Formula, Space group, System, Theory, Elastic Debye temperature [K], observed
SrCa2NBi, P4/mmm, -, DFT-PBEsol, 331.9, -
Mo2CSi, P-6m2, -, DFT-r2SCAN, 645.0, -
AlCuNi, P3m1, -, DFT-r2SCAN, 429.8, -
Al2SbP, P3m1, -, DFT-PBEsol, 356.0, -
wurtzite CdSe, P63mc, at 2 GPa, DFT-PBEsol, 168.4, CdSe (P63mc) at ambient pressure: Debye temperature = 181 K
K2ClF, P4/mmm, -, DFT-PBEsol, 269.8, -
CdZn3O4, Pm-3m, -, DFT-PBEsol, 438.3, -
α-alane (AlH3), -, P = 5 GPa, DFT-PBEsol, 980.3, -
GaInN2, R3m, uniaxial strain ε = +1% along [0001], DFT-PBEsol, 458.2, -
NbHfB2, R-3m, -, DFT-r2SCAN, 512.4, -
AgMo3, Pm-3m, -, DFT-PBEsol, 405.9, -
InPd2Au, P-3m1, at the lattice parameters of AuAg2In, DFT-PBEsol, 178.2, -
hcp Os, -, -, DFT-PBEsol, 482.9, Debye temperature = 500 K (compiled low-temperature limit)
beta-CuCl, -, -, DFT-PBEsol, 199.6, "CuCl (F-43m): Debye temperature = 179.3 K (calorimetric, heat capacity at 2-16 K extrapolated to 0 K)"
CuRuTi2, P4/mmm, -, DFT-r2SCAN, 418.1, -
Pb3Al, Pm-3m, -, PET-OMAD-S (machine-learned potential), 103.0, -
B3N2P, I-4m2, -, DFT-PBEsol, 1453, -
NbTaC2, P4/nmm, "(2,2) superlattice", DFT-PBEsol, 652.9, -
Al2PAs, P3m1, -, DFT-PBEsol, 435.9, -
AlCuIr2, P3m1, -, DFT-PBEsol, 400.1, -
ScLaO3, P-6m2, -, DFT-PBE, 354.4, -
w-BN, P6_3mc, -, rev-vdW-DF2, 1895, Debye temperature = 1460 K (w-BN (wurtzite))
IrAl2, P4/mmm, -, PET-OMAD-S (machine-learned potential), 396.5, -
BiMg3As, C2/m, -, DFT-PBEsol, 224.5, -
TaZrCN, P3m1, -, DFT-PBEsol, 579.8, -
TiMo3, P4/mmm, -, DFT-r2SCAN, 424.8, -
ScAl3N4, Cm, -, DFT-PBEsol, 730.5, -
Rh2AgRu, P3m1, -, DFT-r2SCAN, 348.4, -
AlIn3P4, P-4m2, -, DFT-PBEsol, 328.9, -
AuAg2Cd, P-3m1, -, DFT-PBEsol, 197.0, -
ScMg3B8, P6/mmm, -, PET-OMAD-S (machine-learned potential), 1052, -
NbC, P-6m2, -, DFT (LDA), 559.6, "NbC (Fm-3m): Debye temperature = 790 K (calorimetric, T³ term of the low-temperature heat capacity)"